{"compound": "monoclinic IrPS(10-1) surface", "space_group": "P2_1/c, #14", "method": "r2SCAN", "surface energy [J/m2]": 1.50}
{"compound": "GaP doped to 10^18.1 cm⁻³ with beryllium, grown at 900 °C in 10^−3.5 bar of hydrogen with the anion chemical potential a fraction 0.8 of the way from the anion-poor to the anion-rich limit, and subsequently annealed at 350 °C", "method": "HSE (33% exact exchange) defect energies in mass action", "base-10 logarithm of the hole concentration per cm³": 18.00, "log₁₀(compensating charge density/cm⁻³)": 16.32}
{"compound": "alpha-MgCl2", "space_group": "R-3m", "method": "r2SCAN+rVV10", "calculated electronic band gap [eV]": 6.44, "measured": "band gap 9.2 eV"}
{"compound": "monoclinic Ga2ZrTeO8", "space_group": "P2, #3", "method": "r2SCAN", "crystal density [g/cm³]": 6.26, "formation energy with respect to competing phases [meV/atom]": 56, "cohesive energy per atom [eV per atom]": 5.17}
{"compound": "TiC metal gate on 1.8 nm HfO2 over a 0.7 nm SiO2 interfacial layer (vacant sites: 3 in the O plane, 4 in the contact plane)", "method": "Our DFT code (LDA)", "gate threshold voltage [V]": 0.926, "log10 gate leakage [A/cm²]": -10.1, "channel charge per unit area [10¹²/cm²]": 0.000137, "effective WF [eV]": 5.13, "interfacial work of separation [J/m2]": 9.41}
{"compound": "rhombohedral BiCu3S3", "space_group": "R3m, #160", "method": "r2SCAN", "E_f [eV per atom]": -0.25, "measured": "BiCu3S3 (P212121): formation enthalpy -210 kJ/mol, or -0.311 eV per atom (at 298 K, by electromotive force measurements)"}
{"compound": "Cd", "space_group": "P-3m1", "system": "face: (0 0 1)", "method": "a learned potential, on slabs that it relaxed and DFT didn't", "Wulff-averaged surface energy from slabs optimized by a machine learning interatomic potential without DFT relaxation [J/m2]": 0.57, "percentage area of the dominant form in the equilibrium habit, from slabs optimised with a machine-learned interatomic potential and not DFT [%]": 37, "Wulff shape flatness (MLIP-relaxed slabs, no DFT relaxation)": 1.36, "Wulff shape elongation (MLIP-relaxed slabs, no DFT relaxation)": 1, "equilibrium morphology sphericity (slabs optimised by ML potential, not by DFT)": 0.87, "area fraction of {001} facets in the Wulff shape (MLIP-relaxed slabs, no DFT relaxation) [%]": 37}
{"compound": "monoclinic Pt5Si2", "space_group": "C2/c, #15", "method": "r2SCAN", "average volume per atom [Å³ per atom]": 15.1}
{"compound": "GaAs:Be (N_Be = 10^17.9 cm⁻³, T_growth = 600 °C, anion share = 0.5)", "method": "VASP (PBEsol)", "remark": "an upper limit", "log₁₀(compensating charge density/cm⁻³)": 12}
{"compound": "tetragonal CdP2O6", "space_group": "I-4, #82", "method": "LDA", "average volume per atom [Å³ per atom]": 13.7, "measured": "CdP2O6 (C2/c): volume 13.41 Å³/atom (296 K, diffraction)"}
{"compound": "CuGaS2 with 10% CuAlS2, doped with 10^17.9 cm⁻³ Cd, grown at 750 °C with anion share 1 and copper share 1 and 10^−2 bar of hydrogen, annealed at 400 °C", "method": "VASP (PBEsol)", "remark": "hydrogen from H2 or its compound with the anion, whichever gives it the lower chemical potential", "supersaturation Δμ [eV]": -0.511}
{"compound": "CaTiCl6", "space_group": "R-3", "method": "rev-vdW-DF2", "E_f [eV per atom]": -2.03}
{"compound": "rhombohedral ZnAl2O(BO3)2", "space_group": "R32, #155", "method": "r2SCAN+rVV10", "magnetization M [Bohr magnetons per atom]": 0.00}
{"compound": "tetragonal TlCuWSe4", "space_group": "I-4, #82", "method": "r2SCAN+rVV10", "crystal density [g/cm³]": 6.90, "cohesive energy per atom [eV per atom]": 4.06}
{"compound": "GaAs:Zn (N_Zn = 10^19.3 cm⁻³, T_growth = 500 °C, anion share = 1)", "method": "VASP (PBEsol with hybrid band edges)", "remark": "in holes, at the solubility limit", "common logarithm of the doping limit per cubic centimetre": 19.15}
{"compound": "Pt4BiP6", "space_group": "C2/c", "method": "r2SCAN", "magnetization M [Bohr magnetons per atom]": 0.00}